According to rev-vdW-DF2, Mo3SnS8 (space group P-6m2) has a DOS near EF (about ±0.4 eV) of 0.109 states/eV per atom. At the DFT (LDA) level, GaSb-I (+1.5% [110] uniaxial strain, lateral dimensions fixed) shows an energy relative to the unstrained structure of 1.963 meV atom⁻¹ and a uniaxial tensile stress (negative in compression) of 1.454 GPa. At the DFT-PBEsol level, Sc2Ge2Se5 (space group P-3m1) shows a mh* (harmonic average over directions) of 0.629 m_e. At the LAK level, Pb3VN3 (space group Cmcm) shows a DOS near EF (about ±0.4 eV) of 0.250 states/eV per atom. At the DFT-PBEsol level, Pb2BiNbO6 (space group Amm2) shows a ΔEf of -1.66 eV atom⁻¹. According to DFT-PBE, ordered Hf0.5Zr0.5 (space group P-6m2) (at a pressure of 3 GPa) has a DOS near EF (about ±0.2 eV) of 0.896 states/eV per atom and a ⟨vF⟩ of 3.096 10⁵ m/s. At the HSEsol level, an atomically thin sheet of NiCl2 shows a CBM depth below vacuum of 4.08 eV. According to DFT-PBE, TiIrO3 (space group R-3) has a density ρ of 8.740 g/cm³, a nearest-neighbor distance averaged over all atoms of 2.011 angstrom, an a-axis length of 5.258 angstrom, a c of 13.72 angstrom and an avg. NN distance at the Ir site (6 neighbors) of 2.101 angstrom. According to DFT-PBE, TiNb4VN6 (space group Pmm2) (remark: doubtful: it includes the strain energy of another functional's geometry) has a ΔEf of -1.13 eV atom⁻¹. According to WC, TiTaO4 (space group Cmmm) (lattice fixed to that of TiVO4) has a DOS near EF (about ±0.2 eV) of 0.520 states/eV per atom. At the PBE+U level, Na2CrO3 (space group Fddd) shows an a-axis length of 6.417 angstrom, a b lattice parameter of 8.965 angstrom and a c of 18.14 angstrom. According to PET-OMat-S (machine-learned potential), Fe2Co3Pt3 (space group P4mm) (+0.5% uniaxial strain along [100]) has a V/N of 13.0 Å^3/atom. According to PBE+D3(BJ), As2S3 (space group C2/m) has a V/N of 20.5 Å^3/atom. In the lab, As2S3 (P21/c) shows a volume of 23.14 Å³/atom (diffraction). At the DFT-PBE level, YGe2NbO8 (space group I-4) (remark: doubtful) shows a mh* (harmonic average over directions) of 1.635 m_e. At the PET-OMat-S (machine-learned potential) level, HgBe3S2Te2 (space group P3m1) shows a ΔEf of -0.41 eV atom⁻¹. At the PET-OMat-S (machine-learned potential) level, ordered Hf0.5Zr0.5N (space group P-6m2) shows an elastic modulus C44 of 113.6 GPa, a Poisson's ratio (Hill) of 0.253, an isotropic aggregate VP of 6.406 km/s, a S-wave velocity of the polycrystalline material of 3.687 km/s and a θD from elastic constants of 533.3 K. According to PET-MAD-S 1.6 (machine-learned potential), RbGaF4 (space group I-4m2) has a bulk modulus B of 24 GPa. According to MS2, BiSbTe3 (space group Immm) (remark: doubtful: it includes the strain energy of another functional's geometry) has a ΔEf of -0.02 eV atom⁻¹. According to r²SCANh, ordered AlP0.25As0.75 (space group Pmm2) (ε_biax = -2.4% in the (001) plane, all other strains zero) has a computed bandgap energy of 1.95 eV. At the DFT (LDA) level, Au3In (space group Pm-3m) (remark: doubtful) shows a ⟨vF⟩ of 11.96 10⁵ m/s. At the HSE06@PBE level, BiAlO3 (space group R3m) (-1% biaxial strain in the (0001) plane) shows a computed bandgap energy of 4.01 eV. At the DFT-r2SCAN level, 2H-Si0.5Ge0.5 (remark: doubtful: it includes the strain energy of another functional's geometry) shows a ΔEf of 0.04 eV atom⁻¹. At the DFT-PBE level, Nb2VCN2 (space group P-3m1) shows a bulk resistivity × MFP, directional mean of 6.993 10⁻¹⁶ Ω m², a basal-plane resistivity scaling figure of merit (ρ0λ) of 6.696 10⁻¹⁶ Ω m² and a (ρλ)_c of 7.672 10⁻¹⁶ Ω m². At the PBE+D3(BJ) level, AlB2As3 (space group P-3m1) shows an a-axis length of 3.363 angstrom, a c of 19.86 angstrom, a density ρ of 4.666 g/cm³ and a nearest-neighbor distance averaged over all atoms of 2.084 angstrom.